Calculated properties

Task: estimate the rVV10 result for hexagonal AlB₅Sb₆ (#189).
Answer: E_f 0.8 eV per atom

Task: estimate the GGA-PBE result for monoclinic Sr₃Nb₂S₇ (#12) (at 2 GPa) (remark: doubtful).
Answer: average DOS within approximately ±0.4 eV of the Fermi level 0.268 states/eV per atom

Q: What does GGA-PBEsol give for Cd2WMoO8 (P2) (+1.2% uniaxial strain along [001])?
A: The strain-induced change in total energy is 0.676 meV atom⁻¹ and the uniaxial tensile stress (negative in compression) is 1.767 GPa.

Q: What does HSE give for a sheet of SnSc2Te4?
A: The E_vac − E_CBM is 4.2 eV.

Q: What does GGA-PBE give for monoclinic PtZnSe₂ (#12) (remark: doubtful: the gap is so narrow that the bands may be inverted)?
A: The mh* (harmonic average over directions) is 0.477 m_0.

Task: estimate the GGA-PBE result for monoclinic CaHfPd₄P₄ (#12).
Answer: a-axis lattice constant 10.90 angstrom, b 4.011 angstrom, cell length c 8.309 angstrom, density 7.551 g cm⁻³, average nearest-neighbor distance 2.411 angstrom and β angle of the conventional unit cell 111.6 °

Task: estimate the RPBE result for rhombohedral Ba₃IrMn₂O₉ (#160) (-4.5% biaxial strain parallel to (0001)).
Answer: magnetic moment per atom 0.0 μB per atom

Task: estimate the vdW-DF-C09 result for Na2O (Pn-3m).
Answer: lowest zone-centre optic mode frequency (negative when imaginary) -47.77 cm⁻¹

Task: estimate the optB88-vdW result for hexagonal WSeTe (#186) (-0.75% biaxial strain parallel to (0001)).
Answer: volume per atom 23 A^3/atom

Task: estimate the GGA-PBE result for tetragonal LaScAl₂O₆ (#123) (at 20 GPa).
Answer: dilatation ΔV/V -8.160 %

Task: estimate the GW (G0W0 from PBE) result for orthorhombic In₃P₂As (#44).
Answer: theoretical Eg (direct) 0.810 eV

Q: What does MACE-MPA-0 (machine-learned potential) give for β-quartz GeO2 (P6222)?
A: The E_f is -1.7 eV per atom.
Experiment gives GeO2 (phase not stated) a formation enthalpy of -580 kJ/mol, or -2.004 eV/atom (298 K).

Task: estimate the GGA-PBEsol result for rhombohedral Ti₂C (#166) (-1.5% (10-10) biaxial strain, out-of-plane dimension fixed).
Answer: average DOS within approximately ±0.2 eV of the Fermi level 0.571 states/eV per atom, mean magnitude of the group velocity on the Fermi surface 3.078 10⁵ m/s, strain-induced change in total energy 8.132 meV atom⁻¹ and average of the two in-plane principal stresses (tension taken as positive) -5.642 GPa

Q: What does PBE+D3(BJ) give for orthorhombic SiP2 (Pbam) (+4.5% shear strain between [010] and [001])?
A: The mh* (harmonic average over directions) is 0.393 m_0, the strain-induced change in total energy is 2.101 meV atom⁻¹ and the shear stress is 0.722 GPa.

Q: What does GGA-PBEsol give for cubic Ti₂GaS₄ (#227) (at 9 GPa) (remark: doubtful)?
A: The a-axis lattice constant is 9.765 angstrom, the average nearest-neighbor distance is 2.255 angstrom and the average nearest-neighbor distance at the 4-coordinate Ga site is 2.200 angstrom.

Task: estimate the GGA-PBE result for rhombohedral Al₅Sb₄Bi (#160).
Answer: mh* (harmonic average over directions) 0.119 m_0

Q: What does GLLB-SC give for monoclinic Na₄SnO₃ (#9) (-2.4% biaxial strain parallel to (100))?
A: The mh* (harmonic average over directions) is 2.204 m_0.

Q: What does MS2 give for tetragonal Al₂PAs (#115)?
A: The volume per atom is 22 A^3/atom.

Task: estimate the GGA-PBEsol result for GeSi2 (C2/m).
Answer: a-axis lattice constant 12.92 angstrom, b 3.908 angstrom, cell length c 5.510 angstrom, density 3.397 g cm⁻³, average nearest-neighbor distance 2.368 angstrom and β angle of the conventional unit cell 115.2 °

Q: What does GGA-PBE give for Ruddlesden–Popper K₂La₂Ti₃O₁₀?
A: The a-axis lattice constant is 3.908 angstrom, the cell length c is 30.05 angstrom, the density is 4.772 g cm⁻³, the average nearest-neighbor distance is 2.082 angstrom, the shortest Ti–neighbor distance in the first coordination shell is 1.760 angstrom and the longest Ti–neighbour distance in the first coordination sphere is 1.954 angstrom.
As measured, K2La2Ti3O10 (I4/mmm) has a = 3.877, c = 29.824 Å (Ruddlesden-Popper type).

Q: What does GGA-PBEsol give for tetragonal Cd₂SSe (#123) (initial symmetry Pmm2) (remark: doubtful)?
A: The average DOS within approximately ±0.2 eV of the Fermi level is 0.128 states/eV per atom.

Q: What does GFN1-xTB (tight binding) give for α-Ge?
A: The volume per atom is 24 A^3/atom.
Experiment gives Ge (Fd-3m) a volume of 22.64 Å³/atom (298 K, diffraction).

Task: estimate the MACE-MPA-0 (machine-learned potential) result for monoclinic Li₃V₂SbO₆ (#12).
Answer: G_Hill 36.21 GPa, polycrystalline Young's modulus (Hill) 96.53 GPa, Voigt-Reuss-Hill Poisson ratio ν_VRH 0.333, longitudinal sound velocity vl (polycrystalline) 5.718 km s⁻¹, transverse elastic wave velocity in the polycrystal 2.863 km s⁻¹ and ΘD (elastic) 434.4 K

Task: estimate the HSE result for trigonal AuBiS₂ (#156).
Answer: theoretical bandgap energy 0.0 eV

Task: estimate the GFN1-xTB (tight binding) result for rhombohedral Si₃C₂ (#160) (-4.5% (0001) biaxial strain, out-of-plane dimension fixed).
Answer: average DOS within approximately ±0.2 eV of the Fermi level 0.156 states/eV per atom

Task: estimate the PET-OMat-S (machine-learned potential) result for trigonal GeSi₃C₄ (#156).
Answer: volume per atom 11 A^3/atom

Task: estimate the vdW-DF-cx result for CoNiSn8 (C222).
Answer: volume per atom 23 A^3/atom

Task: estimate the PBE0 result for FeSi-type RuSi (#198) (+1.5% biaxial strain parallel to (001)) (remark: doubtful: the step to a band edge, which was taken from another method's bands, may not hold here).
Answer: theoretical bandgap energy 1.3 eV
In the lab, unstrained RuSi (P213) shows a band gap of 0.26 eV (electrical transport).

Q: What does GGA-PBE give for Sr2TiGeO6 (Fm-3m)?
A: The E_f is -2.7 eV per atom.

Task: estimate the GGA-PBEsol result for rock-salt PbTe (Fm-3m) (-2.4% uniaxial strain along [001]) (remark: without LO-TO splitting).
Answer: highest Γ-point phonon frequency 69 cm⁻¹
Measurements on unstrained PbTe (Fm-3m) find a highest zone-centre phonon of 31.7 cm⁻¹ (a transverse optical mode, at 300 K).

Task: estimate the GGA-PBEsol result for Y2Sc3InN6 (P3m1).
Answer: theoretical Eg (direct) 1.069 eV

Task: estimate the GGA-PBE result for rhombohedral GdYSb₂ (#166).
Answer: magnetic moment per atom 1.7 μB per atom